Simulation summary

PBEsol+D3 run on CsMg3CdAs3 (Pmm2, orthorhombic), neutral arsenic-on-magnesium antisite defect (site 1 of 3), 32-atom cell (remark: doubtful: the moment doesn't fit the electron count, so bands are partly filled on this k-mesh) finished: total spin magnetic moment of the cell = 0.774 μB, maximum atom-resolved spin moment = 0.274 μB
PBEsol0 run on Tl2SnF2Cl4 (C2/m, monoclinic), mercury substitutional on thallium, 1 in 8 (remark: doubtful) finished: calculated widest DOS gap near the Fermi level E_F = 1.888 eV
DFT (r2SCAN) run on Ca4LaSe5, (001) film, about 15 Å thick ({100} on the underlying cubic axes) finished: DOS within ~0.2 eV of E_F = 0.154 states/eV per atom
DFT (r2SCAN) run on Ti2WRh (P4/mmm, tetragonal), (110) face, 8.7 Å film finished: work function Φ = 4.47 eV
rev-vdW-DF2 run on Y6SiTe3S2 (C2/m, monoclinic), neutral sulfur vacancy, 36-atom cell, from the pure elements (remark: doubtful: it includes the strain energy of another functional's geometry) finished: defect formation enthalpy ΔH_f = 5.15 eV
DFT-PBEsol run on MgScAu2Si2 (P-6m2, hexagonal), (11-20) face, 6.3 Å film finished: surface energy σ = 1.43 J m-2
DFT (r2SCAN) run on Ti6In2N (Fm-3m, cubic), (111) face, 4.8 Å film finished: calculated energy gap = 0.00 eV
DFT (r2SCAN) run on Tl2TcCl6 (Fm-3m, cubic) finished: DOS within ~0.4 eV of E_F = 0.835 states/eV per atom
r²SCAN+rVV10 run on La2Sc4As2S (Cm, monoclinic) finished: volume per atom = 23.9 Å3/atom
hybrid DFT (HSE06) run on CaSn2 (R-3m, rhombohedral) finished: elastic constant C33 = 55.08 GPa, elastic constant C44 = 28.69 GPa, ν_H = 0.251
DFT (r2SCAN) run on CsRh2As2 (I4/mmm), (100) surface, 8.0 Å film finished: work function Φ = 3.78 eV
DFT (LDA) run on Sc3GeTe2 (C2/c, monoclinic), nickel substitutional on germanium, 1 in 6 (remark: doubtful: it includes the strain energy of another functional's geometry) finished: ΔE_sub = 2.24 eV
BLYP run on CaP4 (P21/c) finished: effective mass of electrons = 0.84 m_e
r²SCAN+SOC run on Zr2TaRh (P4/mmm), W substituting for Ta, 1 in 8 finished: DOS within ~0.4 eV of E_F = 0.781 states/eV per atom
DFT-PBEsol run on Ba2MgAu (R3m) finished: volume per atom = 40.3 Å3/atom
EV93 run on In6AsSb5 (Amm2, orthorhombic), (110) face, 8.4 Å film finished: calculated energy gap = 0.00 eV
DFT (r2SCAN) run on AuSnBi (P3m1, trigonal), antimony substitutional on tin, 1 in 9 finished: ΔE_sub = -0.05 eV
PET-OMAD-S (machine-learned potential) run on Nb3Au2 (I4/mmm, tetragonal) finished: formation enthalpy = -0.19 eV atom⁻¹
rev-vdW-DF2 run on NiSeS5F2 (P1, triclinic) finished: volume per atom = 19.2 Å3/atom
DFT (r2SCAN) run on Cu3Sn (P6_3/mmc, hexagonal) finished: volume per atom = 14.0 Å3/atom; vs measured: Cu3Sn (Cmcm): volume = 14.29 Å³/atom (293 K, diffraction)
DFT-PBEsol run on c-Hf3N4, neutral nitrogen vacancy, 28-atom cell finished: calculated widest DOS gap near the Fermi level E_F = 0.597 eV, calculated E_LUMO − E_HOMO = 0.000 eV; vs measured: undoped Hf3N4 (cubic (c-Hf3N4), I-43d): band gap = 1.8 eV
PBEsol+DMFT run on TaCo3 (I4/mmm, tetragonal), tungsten substitutional on tantalum, 1 in 8 finished: max. long-lived d moment (PM state) = 0.470 μB, highest instantaneous on-site magnetic moment of the d electrons = 1.502 μB
AM05 run on ordered Cs0.5Rb0.5CdP (C2/m, monoclinic) finished: directional harmonic mean hole mass ⟨1/m_h*⟩⁻¹ = 0.079 m_e
r²SCAN+D3(BJ) run on ordered Hf0.5Zr0.5Se1.5Te0.5 (P-3m1, trigonal) finished: DOS within ~0.4 eV of E_F = 0.185 states/eV per atom
DFT-PBEsol run on C15 TaCo2 (Fd-3m, cubic) finished: DOS within ~0.4 eV of E_F = 1.397 states/eV per atom, degree of spin polarisation around E_F = -10.33 %, maximum atom-resolved spin moment = 0.302 μB
DFT-PBEsol run on Ba2Au3AgGa4 (C222, orthorhombic) finished: DOS within ~0.4 eV of E_F = 0.537 states/eV per atom
DFT-PBEsol run on Zr2FeIn (P4/mmm, tetragonal), (110) face, 6.7 Å film finished: calculated energy gap = 0.00 eV
DFT (r2SCAN) run on RhPt2Al3 (P4/mmm, tetragonal), (110) face, 4.1 Å film finished: mean NN distance = 2.581 Å, slab thickness between the outermost nuclei = 2.054 Å, shortest interatomic contact = 2.549 Å
WC run on Hg3SSe2 (Cmc2_1, orthorhombic) (remark: doubtful: it includes the strain energy of another functional's geometry) finished: formation enthalpy = -0.21 eV atom⁻¹
r²SCAN+rVV10 run on YMn2Al5 (I4/mmm, tetragonal), neutral manganese vacancy, 32-atom cell finished: DOS within ~0.4 eV of E_F = 0.422 states/eV per atom, degree of spin polarisation around E_F = -27.54 %, total spin magnetic moment of the cell = 21.92 μB, maximum atom-resolved spin moment = 3.335 μB
DFT-PBEsol run on MnGa5 (Cm) finished: total spin magnetic moment of the cell = 5.645 μB, maximum atom-resolved spin moment = 1.395 μB
hybrid DFT (HSE06) run on CaTi2O4 (Cmcm), Pt substituting for Ca, 1 in 6 (remark: doubtful: it includes the strain energy of another functional's geometry) finished: ΔE_sub = 4.74 eV